Crystal	Space group	Case	expt.	Theory	Remark	Result
Pt$_{10}$In$_{2}$CS	Pmmm	-	-	SevenNet-l3i5 (machine-learned potential)	-	volume 15.8 Å3/atom
IrAl2	Fm-3m	-	-	WC	-	volume 16.8 Å3/atom
palladium disulfide	P-3m1	-	-	SCAN	doubtful	Fermi velocity averaged over the Fermi surface 4.240 10⁵ m/s
YCuOS	Pmm2	at 20 GPa	-	AM05+U	-	calculated bandgap 0.00 eV
Mn2Sb2Ga2O9	Pbam	-	-	r²SCAN	-	magnetic moment 0.00 μB/atom
TiZrCN	P4/mmm	-	-	SevenNet-0 (machine-learned potential)	-	volume 11.5 Å3/atom
In$_{6}$AlAs$_{7}$	Cm	-	-	r²SCAN	-	min. In–1NN distance 2.629 angstrom; maximum first-shell In–neighbour separation r$_{max}$ 2.656 angstrom
Ta$_{5}$MoN$_{6}$	P-6m2	+2.4% biaxial strain in the (0001) plane	-	GGA-PBE	-	density of states within about 0.4 eV of the Fermi energy 0.170 states/eV per atom
HfSn$_{3}$Se$_{8}$	Cmmm	-	-	GGA-PBE	-	density of states within about 0.4 eV of the Fermi energy 0.355 states/eV per atom
ZrSi$_{2}$N$_{4}$	Pm	-	-	GFN1-xTB (tight binding)	-	volume 12.6 Å3/atom
SbScS$_{2}$Te	Imm2	-	-	GGA-PBE	-	hole effective mass (harmonic mean over directions) 0.759 m_0
LuTi$_{2}$S$_{4}$I	P4/mmm	-	-	SevenNet-l3i5 (machine-learned potential)	-	C44 8.72 GPa
MnP$_{2}$O$_{7}$	P2$_{1}$	-	-	PBE+U	-	largest atomic spin magnetic moment 3.110 μB
CaH$_{2}$O$_{2}$	-	free-standing 2D crystal, -3% biaxial strain in its plane	-	r²SCAN	-	EA 0.71 eV
Ba2CaMoO6	I4/m	-	a = 5.901, c = 8.393 Å (tetragonal tilted double perovskite (a0a0c-), 10 K, TOF neutron powder diffraction)	GGA-PBEsol	-	ρ$_{calc}$ 5.809 g/cm^3; mean nearest-neighbor separation 2.122 angstrom; lattice parameter along the a axis 5.870 angstrom; cell parameter along the c axis 8.409 angstrom; mean distance d$_{avg}$ of the 6 nearest atoms from the Mo site 1.922 angstrom
ordered Sn$_{0.25}$Si$_{0.75}$	Cm	-	-	r²SCAN	-	calculated bandgap 0.00 eV
ZrPtGe	F-43m	-	ZrPtGe (Pnma): volume 16.91 Å³/atom (295 K, diffraction)	PW91	-	volume 20.0 Å3/atom
ZnSnPAs	I2$_{1}$2$_{1}$2$_{1}$	-0.75% uniaxial strain along [001]	-	GGA-PBEsol	-	lattice parameter along the a axis 5.725 angstrom; lattice parameter b 5.753 angstrom; cell parameter along the c axis 11.43 angstrom; ρ$_{calc}$ 5.117 g/cm^3; mean nearest-neighbor separation 2.426 angstrom; min. As–1NN distance 2.446 angstrom
SrNi2As2	I4/mmm	+3% biaxial strain in the (001) plane	-	DFT-LDA	-	density of states within about 0.2 eV of the Fermi energy 0.549 states/eV per atom
Si$_{3}$CGe$_{2}$	P3m1	+2.25% biaxial strain in the (0001) plane, other dimensions held	-	DFT-LDA	doubtful	density of states within about 0.2 eV of the Fermi energy 0.107 states/eV per atom
pyrite-type ZnSe2	Pa-3	-	-	DFT-LDA	-	E$_{form}$ -0.34 eV atom⁻¹
ordered Sc$_{0.5}$In$_{0.5}$N	P4/mmm	-	-	PET-OMat-S (machine-learned potential)	-	bulk modulus B 177 GPa
Cu$_{2}$NiAg	R3m	-	-	MACE-MPA-0 (machine-learned potential)	-	wavenumber of the lowest-lying optical phonon at the Brillouin zone centre (negative if imaginary) 62.18 cm⁻¹
ordered Cd$_{0.2}$Zn$_{0.8}$S	R3m	-	-	PET-MAD-S 1.6 (machine-learned potential)	without LO-TO splitting	highest phonon wavenumber at q = 0 (without LO–TO splitting) 345 cm⁻¹
Hf$_{2}$Zr$_{3}$NbN$_{6}$	P3m1	-	-	PET-OMat-S (machine-learned potential)	-	E$_{form}$ -1.65 eV atom⁻¹
Ga$_{5}$AlAs$_{6}$	P3m1	-1.6% uniaxial strain along [1-100]	-	HSE06@PBE	-	calculated min. direct gap 0.952 eV
Ti$_{2}$PtNiSi$_{2}$	Pmn2$_{1}$	+1.5% biaxial strain in the (010) plane	-	rev-vdW-DF2	-	density of states within about 0.4 eV of the Fermi energy 0.509 states/eV per atom
ordered PbS$_{0.5}$Se$_{0.25}$Te$_{0.25}$	P2/m	-1.5% biaxial strain in the (001) plane	-	GGA-PBE	-	maximum first-shell Pb–neighbour separation r$_{max}$ 3.195 angstrom; strain along the (001) plane normal 1.546 %
CdI2-type hafnium diselenide	-	+0.75% shear strain between [11-20] and [0001]	-	PET-MAD-S 1.6+D3(BJ) (machine-learned potential)	without LO-TO splitting	highest phonon wavenumber at q = 0 (without LO–TO splitting) 229 cm⁻¹
Cd3Zn3S5Se	Cm	-	-	PBE0@PBE	-	calculated bandgap 3.07 eV
Ge$_{5}$Si$_{7}$	P3m1	-	-	PET-OMat-S (machine-learned potential)	-	C44 44.92 GPa
phosphorus	-	free-standing 2D crystal	-	PET-OMat-S (machine-learned potential)	without LO-TO splitting	highest phonon wavenumber at q = 0 (without LO–TO splitting) 461 cm⁻¹